Computed values

B<sub>2</sub>CoTa<sub>2</sub> in Immm; DFT (r2SCAN); atomic volume: 10.9 A^3/atom
beta-zirconium chloronitride; DFT (PBE); atomic volume: 19.6 A^3/atom [experiment: volume = 17.29 Å³/atom (diffraction)]
ordered PdBr<sub>0.4</sub>Cl<sub>1.6</sub> in C2/m; r2SCAN+rVV10; total magnetic moment per atom: 0.00 Bohr magnetons per atom
Mg(ClO<sub>2</sub>)<sub>2</sub>·6H<sub>2</sub>O in P4<sub>2</sub>/nmc; diffusion Monte Carlo on cohesion (with LDA's fixed nodes); E<sub>coh</sub> (DMC): 3.31 eV/atom
MnSe in Pnma; DFT (PBE); total magnetic moment per atom: 0.50 Bohr magnetons per atom
BaO<sub>6</sub>Pa<sub>2</sub> in R-3m; DFT (r2SCAN); total magnetic moment per atom: 0.00 Bohr magnetons per atom
I<sub>6</sub>LiSc<sub>2</sub> in P-31m; r2SCAN+rVV10; density ρ: 4.58 g cm⁻³; atomisation energy per atom: 3.46 eV/atom
Ni3Tl2S2 in R-3m; DFT (PBEsol); atomic volume: 16.6 A^3/atom
BaHgPb in P6<sub>3</sub>mc; DFT (r2SCAN); B<sub>0</sub>: 27 GPa
F<sub>6</sub>FeV in Fm-3m; r2SCAN+U; site magnetic moment (max.): 4.06 μB; μ<sub>0M</sub>: 0.30 T; energy by which FM order is favored over the best competing order: -34.3 meV per magnetic atom
LiO<sub>6</sub>ScTi<sub>2</sub> in Pmc2<sub>1</sub>; DFT (r2SCAN); theoretical smallest direct gap: 3.72 eV
potassium vanadium trifluoride in P-1; DFT (PBE); site magnetic moment (max.): 2.05 μB; μ<sub>0M</sub>: 0.00 T; energy by which FM order is favored over the best competing order: -199 meV per magnetic atom
CaEuO<sub>2</sub> in P4/mmm; r2SCAN+U; ΔE(2+ → 3+): 0.97 eV per ion; (V<sub>divalent</sub> − V<sub>trivalent</sub>)/V<sub>divalent</sub>: 7.1 %
Gd<sub>3</sub>IrRh<sub>2</sub>Sn<sub>3</sub> in P-62m; DFT (r2SCAN); atomic volume: 21.4 A^3/atom
CFe<sub>2</sub>Si<sub>2</sub>Th in P4/mmm; DFT (r2SCAN) (remark: the magnetic order is undecided); total magnetic moment per atom: 0.00 Bohr magnetons per atom
CoMgZn in Imma; DFT (r2SCAN); density ρ: 5.70 g cm⁻³; energy above the convex hull of competing phases: -3 meV/atom; atomisation energy per atom: 2.72 eV/atom; total density of states (TDOS) at E<sub>F</sub>: 0.37 per eV per atom